Calculated properties

| crystal | space group | functional | remark | magnetization M [μB/atom] | experiment |
|---|---|---|---|---|---|
| A-site-ordered perovskite Cu<sub>3</sub>Fe<sub>4</sub>NdO<sub>12</sub> | - | r²SCAN+U | 4f moments left out | 0.00 | - |
| LaSm2Co | #62 | DFT (r2SCAN) | 4f moments left out | 0.07 | - |
| atokite (Pd<sub>3</sub>Sn) | - | DFT (r2SCAN) | - | 0.00 | - |
| Y3ThAs4 | Cmmm | DFT (r2SCAN) | - | 0.00 | - |
| B<sub>3</sub>Mn<sub>5</sub> | I4/mcm | DFT (r2SCAN) | - | 1.08 | - |
| AlB<sub>6</sub>V<sub>2</sub> | P6/mmm | DFT (r2SCAN) | - | 0.00 | - |
| PbTe<sub>3</sub> | P4/mmm | r²SCAN+rVV10 | - | 0.00 | - |
| O<sub>3</sub>Sn<sub>2</sub> | R-3 | r²SCAN+rVV10 | - | 0.00 | - |
| AgNb<sub>2</sub>Se<sub>4</sub> | P3m1 | r²SCAN+rVV10 | - | 0.00 | - |
| Ca3RhGa3 | C2/m | DFT (r2SCAN) | - | 0.00 | - |
| Cd<sub>2</sub>Pt<sub>3</sub> | I4/mmm | DFT (r2SCAN) | - | 0.00 | - |
| InMgSc | P6<sub>3</sub>/mmc | DFT (r2SCAN) | - | 0.00 | - |
| As<sub>2</sub>O<sub>6</sub>S | P2<sub>1</sub>2<sub>1</sub>2 | r²SCAN+D4 | - | 0.00 | - |
| Al<sub>3</sub>Hf<sub>2</sub>Ru | P6<sub>3</sub>/mmc | DFT-PBEsol | - | 0.00 | - |
| Ge<sub>3</sub>Ni<sub>7</sub> | C2/m | DFT (r2SCAN) | - | 0.00 | - |
| Ca<sub>3</sub>Ga<sub>2</sub>Ge<sub>3</sub>O<sub>12</sub> | Ia-3d | r²SCANh | - | 0.00 | - |
| CdCu<sub>2</sub>Se<sub>3</sub>SiTe | Cm | r²SCAN+rVV10 | - | 0.00 | - |
| AlCdCuS<sub>3</sub> | C222<sub>1</sub> | DFT (r2SCAN) | - | 0.00 | - |
| cubic BaFeO3 | Pm-3m | DFT (r2SCAN) | - | 0.80 | saturation moment per atom 0.7 μB (cubic perovskite, powder, in a saturating field, magnetisation) |
| Cu<sub>2</sub>RbTaTe<sub>4</sub> | Ama2 | r²SCAN+rVV10 | - | 0.00 | - |
| rock salt SbSn | Fm-3m | r²SCAN+rVV10 | - | 0.00 | - |
| Ba2SrIr | Immm | r²SCAN+rVV10 | - | 0.00 | - |
| Al<sub>3</sub>Ge<sub>2</sub>PtY<sub>3</sub> | P-62m | DFT (r2SCAN) | - | 0.00 | - |
| FeB-type SiZr | - | DFT (r2SCAN) | - | 0.00 | - |